Computed values

Formula	Space group	Theory	Result	experimental value
ordered CdS0.5Te0.5	P3m1, #156	Stillinger-Weber (force field)	Voigt–Reuss–Hill shear modulus 26.17 GPa; Hill-averaged Young's modulus 66.59 GPa; single-crystal elastic constant C11 81.08 GPa; single-crystal elastic constant C12 31.33 GPa; single-crystal elastic constant C13 29.95 GPa; single-crystal elastic constant C33 94.60 GPa	-
rock-salt PbSe	Fm-3m	r2SCAN+rVV10	Voigt–Reuss–Hill shear modulus 31.26 GPa; Hill-averaged Young's modulus 79.12 GPa; single-crystal elastic constant C11 142.9 GPa; single-crystal elastic constant C12 12.88 GPa; single-crystal elastic constant C44 18.22 GPa	shear modulus 25.3 GPa (300 K, from measured sound speeds, ultrasonic pulse-echo), Young's modulus 64.8 GPa, C11 123.7 GPa (300 K), C12 19.3 GPa (rock salt, 298 K), C44 15.9 GPa (300 K)